{"compound": "FeZn5O6", "space_group": "Cm", "method": "MACE-MPA-0 (machine-learned potential)", "volume [Å³/atom]": 12.6}
{"compound": "zircon gadolinium orthovanadate", "system": "+1% biaxial strain in the (110) plane", "method": "PBE", "volume [Å³/atom]": 14.2, "observed": "unstrained GdVO4 (I41/amd): volume = 13.63 Å³/atom (diffraction)"}
{"compound": "ScGa2AlO6", "space_group": "R-3", "system": "R-3 order with 0% unlike pairs", "method": "SevenNet-0 (machine-learned potential)", "volume [Å³/atom]": 10.2}
{"compound": "Ba2CuB6O12", "space_group": "R-3", "method": "PBEsol", "volume [Å³/atom]": 11.2}
{"compound": "Fe4N (tetrairon mononitride)", "space_group": "P-43m", "method": "MACE-MPA-0 (machine-learned potential)", "volume [Å³/atom]": 10.9, "observed": "volume = 10.89 Å³/atom (diffraction)"}
{"compound": "CdZn3SO3", "space_group": "Pm", "system": "+1.5% biaxial strain in the (001) plane", "method": "PBEsol", "volume [Å³/atom]": 14.9}
{"compound": "HfTiMo2CN3", "space_group": "P3m1", "system": "+2.4% uniaxial strain along [1-100]", "method": "PET-OMAD-S (machine-learned potential)", "volume [Å³/atom]": 10.4}
{"compound": "Mg8S7Se", "space_group": "P3m1", "system": "+1% uniaxial strain along [0001]", "method": "PBEsol", "volume [Å³/atom]": 23.1}
{"compound": "Ga6Al2N7P", "space_group": "Cm", "method": "PET-OMat-S (machine-learned potential)", "volume [Å³/atom]": 12.4}
{"compound": "Ti2PdNiSi4", "space_group": "Pm", "system": "at 1.5 GPa", "method": "PET-OMat-S (machine-learned potential)", "volume [Å³/atom]": 14.1}
{"compound": "Y2PdInSn4", "space_group": "P4/mmm", "method": "PBEsol", "volume [Å³/atom]": 22.8}
{"compound": "YHfC2", "space_group": "R-3m", "method": "PET-MAD-S 1.6 (machine-learned potential)", "volume [Å³/atom]": 14.3}
{"compound": "SbB5N6", "space_group": "R32", "method": "PBE+D3(BJ)", "volume [Å³/atom]": 10.4}
{"compound": "GeSi2O6", "space_group": "C222", "system": "at 4 GPa", "method": "rigid-ion Morse (force field)", "volume [Å³/atom]": 14.5}
{"compound": "ordered PbS0.5Te0.5", "space_group": "Pmm2", "system": "-1.5% biaxial strain in the (100) plane", "method": "r2SCAN", "volume [Å³/atom]": 31.3}
{"compound": "KLiBrI", "space_group": "R3m", "system": "at 1.5 GPa", "method": "PBE", "volume [Å³/atom]": 29.8}
{"compound": "Mg2CdZnO4", "space_group": "P3m1", "system": "at 6 GPa", "method": "PBE", "volume [Å³/atom]": 13.0}
{"compound": "TiSi", "space_group": "Cmmm", "method": "MACE-MPA-0 (machine-learned potential)", "volume [Å³/atom]": 14.4}
{"compound": "Na2Tl2Fe2O7", "space_group": "P-3m1", "method": "PBE+U", "volume [Å³/atom]": 16.7}
{"compound": "Ca4HfN4", "space_group": "P-1", "system": "+2% biaxial strain in the (100) plane", "method": "PET-OMat-S (machine-learned potential)", "volume [Å³/atom]": 17.5}
{"compound": "ZrSiO4", "space_group": "I41/amd", "system": "-0.75% biaxial strain in the (001) plane", "method": "rigid-ion Morse (force field)", "volume [Å³/atom]": 10.8, "observed": "unstrained ZrSiO4 (I41/amd): volume = 10.95 Å³/atom (diffraction)"}
{"compound": "SrHgPCl", "space_group": "Pmm2", "method": "PW91", "volume [Å³/atom]": 27.4}
{"compound": "cubic strontium titanium oxide", "system": "+0.5% biaxial strain in the (001) plane", "method": "rigid-ion Morse (force field)", "volume [Å³/atom]": 12.1, "observed": "unstrained SrTiO3 (Pm-3m): volume = 11.91 Å³/atom (diffraction)"}
{"compound": "BiSbSe2", "space_group": "P3m1", "method": "PET-OMat-S+D3(BJ) (machine-learned potential)", "volume [Å³/atom]": 28.2}